Computed values

1. BiAsS3 (space group Pnma), (010) surface, 5.7 Å film: LDA IP 5.58 eV
2. tellurium trioxide (TeO3) (space group #12), 2D sheet, 2 layers: rVV10 IP 9.22 eV
3. MgAg2SiS4 (space group I-42m), (100) surface, 11.0 Å film: HSEsol IP 7.00 eV
4. Ag3PTe4 (space group #31), (100) slab, 8.7 Å film: GAM IP 4.42 eV
5. KAgSe (space group #129), (100) slab, 17.8 Å film: TM IP 3.64 eV
6. magnesium tungsten oxide (MgWO4) (space group #15), 2D sheet, 1 layer: HSE06+D3 IP 9.54 eV
7. LaOAt, Se(O) in a sheet, 1 in 8: LAK IP 6.00 eV
8. LiBiF4 (space group #88), (001) slab, 11.2 Å film: LDA IP 7.74 eV
9. Pb5S2SeTe2 (space group #44), (010) slab, 12.4 Å film: mTASK IP 4.37 eV
10. RbCoBiCl6 (space group #149), (11-20) slab, 13.4 Å film: r2SCAN IP 6.05 eV
11. YAgSSe (space group #166), (0001) slab, 10.9 Å film: r2SCAN IP 6.41 eV
12. LiAuC2 (space group P-6m2), (11-20) surface, 9.4 Å film: r2SCAN IP 6.00 eV
13. Pb5Se3Te2 (space group #71), (010) slab, 12.5 Å film: LDA IP 4.68 eV
14. 1T-HfSe2 (space group P-3m1), sheet, 1 layer: PBE0@PBE IP 6.38 eV
15. ZnTe (space group F-43m), (110) surface, 8.6 Å film: LAK IP 5.39 eV; vs experiment: ionisation energy 5.76 eV ((110) face)
16. Hg3ZnTe4 (space group R3m), (11-20) surface, 9.1 Å film: N12 IP 4.80 eV
17. stannic oxide (SnO2) (space group #62), (001) slab, 11.3 Å film: r2SCAN IP 8.47 eV; vs experiment: SnO2 (P42/mnm): ionisation energy 8.6 eV
18. Cu2ZnSiS3Te (space group Cm), (010) surface, 11.3 Å film: HSE06 IP 6.21 eV
19. WMo4S4Se6, Te(Se) (site 1 of 6) in a sheet, 1 in 12: HISS (remark: doubtful) IP 6.23 eV
20. Lu2O3 (space group R-3c), (0001) surface, 4.9 Å film: HSE06 IP 4.22 eV
21. KIrSe2 (space group R-3m), (11-20) surface, 11.6 Å film: r2SCAN+SOC IP 3.59 eV
22. Zr2SSe3 (space group Pmn21), sheet, 4 layers: mBEEF (remark: doubtful) IP 6.08 eV
23. Zr3S2Se4, V(Zr)[0] (next to 4 S and 2 Se) in a sheet, 27-atom cell: LDA (remark: doubtful) IP 6.35 eV
24. BaCuBSe3 (space group #12), (001) slab, 21.2 Å film: PBEsol IP 4.33 eV